Simulation summary

rhodium iridium oxide (RhIrO<sub>4</sub>) (Cmmm); r2SCAN; volume: 10.5 Å³ per atom
ClKO<sub>4</sub>SZn (P2<sub>1</sub>); r2SCAN; volume: 17.6 Å³ per atom
anti-K2NiF4-type Br<sub>2</sub>K<sub>4</sub>O; r2SCAN; volume: 31.4 Å³ per atom; vs experiment: volume = 31.25 Å³/atom (diffraction)
Cu2ZnSiTe4 (Pmn21); r2SCAN; volume: 26.6 Å³ per atom
yttrium tin arsenide (YSn<sub>4</sub>As<sub>5</sub>) (I4/m); r2SCAN; volume: 24.3 Å³ per atom
LiTiIn2 (Cmmm); r2SCAN; volume: 19.2 Å³ per atom
copper oxide (Cu<sub>2</sub>O) (Fd-3m); HSE06; volume: 25.1 Å³ per atom; vs experiment: Cu2O (Pn-3m): volume = 12.97 Å³/atom (diffraction)
lithium copper zirconium sulfide (LiCuZrS<sub>3</sub>) (Cmc2<sub>1</sub>); r2SCAN; volume: 18.9 Å³ per atom
nickel silicide (NiSi<sub>4</sub>) (R-3m), NM calculation; r2SCAN; volume: 16.6 Å³ per atom
CsWO3F (Cm); PBE0; volume: 16.9 Å³ per atom
BO<sub>12</sub>Sb<sub>3</sub>W<sub>2</sub> (P1); r2SCAN; volume: 15.3 Å³ per atom
calcium silver antimonide (CaAgSb) (Pnma); r²SCAN+rVV10; volume: 24.6 Å³ per atom; vs experiment: volume = 24.75 Å³/atom (diffraction)
Ti3IrN (I4/mcm); PBE; volume: 13.7 Å³ per atom
H<sub>2</sub>O<sub>3</sub>Si<sub>2</sub> (Fdd2); r2SCAN; volume: 14.5 Å³ per atom; vs experiment: H2O3Si2 (R-3): volume = 12.80 Å³/atom (29 K, diffraction)
Cs<sub>2</sub>S<sub>2</sub>Te (Imm2); r2SCAN; volume: 37.0 Å³ per atom
BrInSe<sub>2</sub>Sn<sub>2</sub> (P3m1); r²SCAN+rVV10; volume: 29.4 Å³ per atom
nickel palladium nitride (Ni<sub>3</sub>PdN) (Pm-3m); r2SCAN; volume: 10.7 Å³ per atom
indium tin oxide (InSnO<sub>3</sub>) (P-31m); r2SCAN; volume: 17.1 Å³ per atom
scandium niobium boride (ScNbB<sub>4</sub>) (Cmcm); r2SCAN; volume: 9.5 Å³ per atom
AgGa (Pnma); r2SCAN; volume: 17.4 Å³ per atom; vs experiment: AgGa (Pm-3m): volume = 15.94 Å³/atom (diffraction)
AgMgVO4 (Cmcm); r²SCAN+rVV10; volume: 11.9 Å³ per atom
magnesium aluminum germanide (MgAl<sub>2</sub>Ge<sub>2</sub>) (P-3m1); r2SCAN; volume: 19.6 Å³ per atom
ordered Mg<sub>0.5</sub>Zn<sub>0.5</sub>P (P4/mmm); PBEsol; volume: 16.9 Å³ per atom
BaFPZn (P4/nmm); HSE06; volume: 20.5 Å³ per atom; vs experiment: volume = 20.42 Å³/atom (293 K, diffraction)